Calculated properties

We ran hybrid DFT (HSE06) on NaIrTe₂ [#194] (remark: doubtful: it includes the strain energy of another functional's geometry) and found that its ΔE_f is -0.62 eV/atom.
We ran rVV10 on Bi₂S₂Te [#12] (remark: doubtful: it relaxed to a cell whose proportions differ from the given one's by over 8%) and found that its ΔE_f is -0.34 eV/atom.
When HfZrTiTe₃S₃ [#1] is calculated with HSE06+D3(BJ), the density of electronic states g(E) within roughly 0.4 eV on either side of the Fermi level is 0.098 states/eV per atom and the enthalpy of mixing ΔH_mix from the R3 end members HfZrTiS₆ and HfZrTiTe₆ is 22.96 meV atom⁻¹.
In the lab, BaTiO3 (Amm2) shows a volume of 12.87 Å³/atom (diffraction). When BaTiO3 [Amm2] is calculated with PET-OMat-S (machine-learned potential), the volume is 13.6 Å^3/atom.
When Cd4SbAsI2 [I-4] is calculated with DFT (PBEsol) (remark: doubtful), the static ε_r is 13.4.
We ran r2SCAN-L on Sc₃Ni₂Zn [#123] and found that its volume is 16.6 Å^3/atom.
When Ba2CdB2O6 [C2/m] (+3% uniaxial strain along [010], other dimensions held) is calculated with hybrid DFT (HSE06), the computed band gap is 4.95 eV.
We ran r2SCAN+rVV10 on MoAl [#51] (remark: doubtful: it includes the strain energy of another functional's geometry) and found that its ΔE_f is -0.13 eV/atom.
When ReFe₂In [#225] is calculated with DFT (PBEsol), the single-crystal elastic constant C12 is 194.6 GPa, the single-crystal elastic constant C44 is 82.92 GPa, the VRH Poisson's ratio is 0.395, the v_L (polycrystal) is 4.601 km/s, the polycrystalline shear wave velocity is 1.919 km/s and the θ_D from the mean sound velocity is 272.0 K.
When BeCdSeTe [#25] (+1.5% (100) biaxial strain, out-of-plane dimension fixed) is calculated with HISS, the wavenumber of the lowest-lying optical phonon at the Brillouin zone centre (negative if imaginary) is 72.42 cm^-1.
When NiCr₂SnO₆ [#146] is calculated with DFT (r2SCAN), the wavenumber of the lowest-lying optical phonon at the Brillouin zone centre (negative if imaginary) is 185.6 cm^-1.
We ran DFT (r2SCAN) on GaAl2PAs2 [I-4m2] (+2% uniaxial strain along [001], other dimensions held) and found that its nearest-neighbor distance averaged over all atoms is 2.434 Å, its minimum first-shell coordination distance d_min of P is 2.408 Å and its longest P–neighbour distance in the first coordination sphere is 2.408 Å.
We ran MACE-MPA-0 (machine-learned potential) on ordered Sn₀.₄Si₀.₁Ge₀.₅ [#44] ((010) biaxial strain, ε = -3%) and found that its wavenumber of the lowest-lying optical phonon at the Brillouin zone centre (negative if imaginary) is 34.11 cm^-1.
We ran SevenNet-0 (machine-learned potential) on Ca₄H₆BrCl [#12] ((010) biaxial strain, ε = +1.5%) and found that its volume is 15.0 Å^3/atom.
When FrAg₃S₂ [#164] is calculated with PET-MAD-S 1.6 (machine-learned potential) (remark: doubtful: it relaxed to a cell whose proportions differ from the given one's by over 8%), the single-crystal elastic constant C44 is 11.83 GPa, the VRH Poisson's ratio is 0.258, the v_L (polycrystal) is 2.225 km/s, the polycrystalline shear wave velocity is 1.272 km/s and the θ_D from the mean sound velocity is 132.4 K.
When ordered W₀.₂₅Mo₀.₇₅Ru [#187] is calculated with DFT (PBEsol), the wavenumber of the lowest-lying optical phonon at the Brillouin zone centre (negative if imaginary) is 54.22 cm^-1.